Calculated properties

| Formula | Space group | measured | Theory | Result |
|---|---|---|---|---|
| Ag2ZnF4 | Pbam | - | DFT (PBEsol) | computed smallest direct gap 0.82 eV |
| WSiO5 | P4/n | - | DFT (r2SCAN) | computed smallest direct gap 3.70 eV |
| Ba3AlO3NH2 | Fmm2 | - | hybrid DFT (HSE06) | computed smallest direct gap 4.54 eV |
| Cs2TiTe3 | Cmcm | - | hybrid DFT (HSE06) | computed smallest direct gap 1.16 eV; computed band gap with SOC 1.11 eV |
| BaSrSn2Se4 | P2 | - | hybrid DFT (HSE06) | computed smallest direct gap 2.10 eV; computed band gap with SOC 1.97 eV |
| orthorhombic zirconium(IV) nitride | - | Zr3N4 (cubic Th3P4 type, I-43d): band gap = 1.6 eV (direct; spectroscopy combined with theory, soft X-ray spectroscopy) | hybrid DFT (HSE06) | computed smallest direct gap 1.98 eV |
| Ba2AlNbO6 | P63mc | - | hybrid DFT (HSE06) | computed smallest direct gap 4.35 eV; computed band gap with SOC 4.34 eV |
| TlAgCd2Se4 | Pmn21 | - | hybrid DFT (HSE06) | computed smallest direct gap 0.74 eV; computed band gap with SOC 0.64 eV |
| copper indium diselenide | Pbam | CuInSe2 (chalcopyrite, I-42d): band gap = 1.05 eV (direct) | r²SCAN+rVV10 | computed smallest direct gap 0.19 eV |
| KTlTiO3 | Pbcm | - | hybrid DFT (HSE06) | computed smallest direct gap 3.35 eV; computed band gap with SOC 3.07 eV |
| Ca2TeSe | Fd-3m | - | hybrid DFT (HSE06) | computed smallest direct gap 2.37 eV; computed band gap with SOC 2.12 eV |
| Rb2CaH2F2 | I4/mmm | - | hybrid DFT (HSE06) | computed smallest direct gap 5.15 eV |
| MgInPSe | Pmn21 | - | hybrid DFT (HSE06) | computed smallest direct gap 2.16 eV |
| YIrH6 | R-3m | - | DFT (r2SCAN) | computed smallest direct gap 3.18 eV |
| wurtzite boron antimonide | - | - | hybrid DFT (HSE06) | computed smallest direct gap 1.97 eV; computed band gap with SOC 1.24 eV |
| Li2YON | P3m1 | - | DFT (r2SCAN) | computed smallest direct gap 3.96 eV |
| Sn13Ge4 | Fd-3m | - | hybrid DFT (HSE06) | computed smallest direct gap 0.90 eV; computed band gap with SOC 0.86 eV |
| Mg4ON2 | R3m | - | hybrid DFT (HSE06) | computed smallest direct gap 2.19 eV |
| Cs2MgI2Cl2 | I4/mmm | - | hybrid DFT (HSE06) | computed smallest direct gap 4.50 eV |
| beta-molybdic oxide | P21/c | MoO3 (orthorhombic alpha-MoO3, Pnma): smallest direct gap = 3.2 eV (nanostructure, diffuse reflectance spectroscopy) | r²SCAN+U | computed smallest direct gap 2.28 eV |
| La3WO6Cl3 | P63/m | optical gap = 3.84 eV (powder, diffuse reflectance) | hybrid DFT (HSE06) | computed smallest direct gap 4.56 eV |
| NaLa2Sb3O11 | Pn-3 | - | hybrid DFT (HSE06) | computed smallest direct gap 2.69 eV |
| ZnBe2SeS2 | Cmc21 | - | hybrid DFT (HSE06) | computed smallest direct gap 4.52 eV |
| Ga2Ge2O7 | P21/c | - | hybrid DFT (HSE06) | computed smallest direct gap 4.24 eV; computed band gap with SOC 4.19 eV |
| LiAgB2S4 | I-4 | - | hybrid DFT (HSE06) | computed smallest direct gap 3.43 eV |
| InPa3O8 | R-3m | - | hybrid DFT (HSE06) | computed smallest direct gap 1.54 eV |
| La2YMgO5Cl | Pcca | - | hybrid DFT (HSE06) | computed smallest direct gap 4.35 eV |
| α-PbBiVO5 | - | - | hybrid DFT (HSE06) | computed smallest direct gap 3.89 eV |
| Fe(SO4)F | P4/n | - | DFT (r2SCAN) | computed smallest direct gap 2.13 eV |
| Al2WO6 | P321 | - | hybrid DFT (HSE06) | computed smallest direct gap 4.06 eV; computed band gap with SOC 4.03 eV |
| sodium beryllate | Ibam | - | hybrid DFT (HSE06) | computed smallest direct gap 5.75 eV |
| Ge3I4Br2 | P21/c | - | r²SCAN+D4 | computed smallest direct gap 2.40 eV |